formula; space group; experimental value; functional; bulk modulus B [GPa]
Tl2SiS3; P-1; -; r²SCAN+rVV10; 22
WIr2; Cmcm; -; r2SCAN; 371
Be2GeSiN4; I-4; -; r2SCAN; 223
Mg4Sb2O9; P-3c1; -; r2SCAN; 156
Al2GeSe; I-42d; -; r²SCAN+rVV10; 65
V3GeC; Cmcm; -; PBEsol; 214
LaVO4; I41/a; LaVO4 (P21/c): bulk modulus = 106 GPa (equation of state); r2SCAN; 135
Ti4SnSe8; P-3m1; -; r²SCAN+rVV10; 40
LiZrPd6; P4/mmm; -; r2SCAN; 150
Cu2SnBr6; P21/c; -; r²SCAN+rVV10; 16
LaCu5Sn; Pnma; -; r2SCAN; 107
CuV2O6; P-1; -; r²SCAN+U; 43
MgTi35; P-6m2; -; LDA; 123
Cu3Ag2; P4/nmm; -; r2SCAN; 128
HfPdSi; Pnma; -; r2SCAN; 181
Ba2Ga3Sn; Fmmm; -; r2SCAN; 42
Sr9Sn3O2; P-3m1; -; r2SCAN; 38
NdVO4; I41/amd; -; r2SCAN; 127
Mg6Se5S; C2/m; -; r²SCAN+rVV10; 70
Pb2As2Te5; P-3m1; -; r²SCAN+rVV10; 39
Cs12Au6Sn; Im-3; -; r2SCAN; 6
L12 Pt3Ag; -; -; r2SCAN; 223
Hf5Ge2Si2; Pnma; -; r2SCAN; 142
LaIr3B2; P6/mmm; -; r2SCAN; 246